Simulation summary

crystal  space group  system  method  remark  result  experiment
FeZn2Cu  P4/mmm  -  r²SCAN+rVV10  -  net magnetic moment 0.65 μB/atom  -
Zr-Ta-Ir compound Zr5TaIr2  P-4m2  in the unit cell of Ti5TaIr2  TM  -  density of states within about 0.2 eV of the Fermi level 0.861 states/eV per atom  -
PbAtI  Cm  -  rev-vdW-DF2  doubtful: it includes the strain energy of another functional's geometry  formation energy -0.82 eV/atom  -
LiInAs  P-3m1  -  r²SCAN  -  calculated band gap 0.29 eV  -
manganese cadmium oxide (MnCd3O4)  Pmmm  -  HSE12s  -  net magnetic moment 0.00 μB/atom  -
NbVF6  I4/mmm  -0.5% uniaxial strain along [110]  CHGNet 0.3.0 (machine-learned potential)  -  highest zone-centre vibration of the computed cell 510.9 cm⁻¹; energy relative to the unstrained cell 0.303 meV/atom; uniaxial stress, positive in tension -1.163 GPa  -
silicon tetrafluoride  I-43m  under an applied pressure of 6 GPa  PET-MAD-S 1.6+D3(BJ) (machine-learned potential)  -  volume 11.7 Å³/atom  SiF4 (I-43m) at ambient pressure: volume = 15.83 Å³/atom (diffraction)
titanium hafnium germanide (TiHfGe)  P4/nmm  -  HSE12  -  calculated band gap 0.00 eV  -
zinc-blende GaAs  F-43m  +3.6% uniaxial strain along [111], other dimensions held  N12-SX  -  calculated band gap 0.97 eV  unstrained GaAs (F-43m): band gap = 1.42 eV (300 K, bulk)
WMoRh2  P4/mmm  -  SOGGA  -  elastic constant C13 211.1 GPa; elastic constant C33 533.1 GPa; elastic constant C44 215.2 GPa; Poisson's ratio (Hill average) 0.269; longitudinal speed of sound in a polycrystal 6.234 km/s; transverse speed of sound in a polycrystal 3.502 km/s  -
SrLa2Te2F4  I4/mmm  in the unit cell of SrLa2Se2F4  GGA-PBEsol  -  calculated smallest direct gap 0.301 eV  -
BeZn5SSe5  Pm  -  GGA-PBEsol  -  volume 20.9 Å³/atom  -